Computed values

An ultrathin sheet of WMoSeS2Te (uniaxial strain of -0.8% parallel to the shortest primitive vector) was studied in HSE06@PBE, where its computed direct band gap equals 2.197 eV.
ordered In0.5Al0.5P (P-4m2, tetragonal) was studied in GW (G0W0 from PBE), where its computed direct band gap equals 2.293 eV. Experimentally, In0.5Al0.5P (zincblende random alloy, F-43m) has a smallest direct gap of 2.6 eV (film, low-temperature optical absorption).
Within WC, PbCdS2 (P3m1, trigonal) is found to have a computed direct band gap of 1.776 eV.
An ultrathin sheet of BiSbSe3 (in-plane εxx = εyy = -1.2%) was studied in GGA-PBE, where its computed direct band gap equals 1.108 eV.
Within HSE, Ba2ZrTiO6 (Pmm2, orthorhombic) is found to have a computed direct band gap of 4.262 eV.
Sn2BiTaO6 (Pmm2, orthorhombic) was studied in HSE06@PBE, where its computed direct band gap equals 2.761 eV.
Within GGA-PBE, AlBN2 (P3m1, trigonal) (-2.4% biaxial strain parallel to (0001)) is found to have a computed direct band gap of 5.080 eV.
Within r²SCAN, an ultrathin sheet of ordered BiBr1.5I1.5 (uniaxial strain of +4.8% in the sheet plane, transverse to the shortest primitive vector) is found to have a computed direct band gap of 3.069 eV.
Within LDA, ordered W0.5Mo0.5O3 (Amm2, orthorhombic) (+1.5% strain applied along the [010] axis) is found to have a computed direct band gap of 1.010 eV.
Within GGA-PBEsol, HfSnO4 (Cmmm, orthorhombic) (-2.25% equibiaxial strain in (001), other strain components zero) is found to have a computed direct band gap of 2.624 eV.
hexagonal CdTe was studied in PW91, where its computed direct band gap equals 0.570 eV. Measurements on CdTe (P63mc) find a band gap of 1.47 eV (film, UV-Vis absorption).
BaCaZr2O6 (Amm2, orthorhombic) was studied in HSE06@PBE, where its computed direct band gap equals 5.647 eV.
Within LDA, K2TaNbO6 (R3m) (at 4 GPa) is found to have a computed direct band gap of 1.959 eV.
Within HSE06@PBE, gray Se is found to have a computed direct band gap of 1.864 eV. When it is measured, the smallest direct gap is 1.95 eV (at an unstated temperature).
K2PbSnO3 (C2) (-1% biaxial strain in the (001) plane) was studied in HSE06@PBE (remark: doubtful: the step to a band edge, which was taken from another method's bands, may not hold here), where its computed direct band gap equals 1.889 eV.
Within GGA-PBE, ordered Si0.5Ge0.25Sn0.25 (P-4m2, tetragonal) (+1.5% equibiaxial strain in (001), other strain components zero) (remark: doubtful: the gap is so narrow that the bands may be crossed or inverted) is found to have a computed direct band gap of 0.076 eV.